Computed values

PBE run on rhombohedral Zn3InAlO6 (R3m), at p = 6 GPa finished: computed energy band gap = 0.00 eV
HSE06@PBE run on Mg2ZnO3 (P-3m1), +1.5% biaxial strain in the (0001) plane, other dimensions held finished: computed energy band gap = 4.75 eV
r2SCAN+rVV10 run on tetragonal ScBi2S4I (P4/mmm) finished: computed energy band gap = 0.00 eV
RPBE run on orthorhombic TiMoAl4 (Amm2), +1% (010) biaxial strain finished: computed energy band gap = 0.00 eV
HSE06@PBE run on cubic perovskite cesium lead fluoride finished: computed energy band gap = 3.66 eV
HSE06 run on trigonal ScAlN2 (P3m1) finished: computed energy band gap = 4.17 eV
PBE run on tetragonal Sc3GaN4 (P4/mmm) finished: computed energy band gap = 0.28 eV
HSE06@PBE run on rhombohedral InAlP2 (R3m), at p = 8 GPa finished: computed energy band gap = 1.86 eV; vs experimental value: In0.5Al0.5P (zincblende random alloy, F-43m): smallest direct gap 2.6 eV (film, low-temperature optical absorption)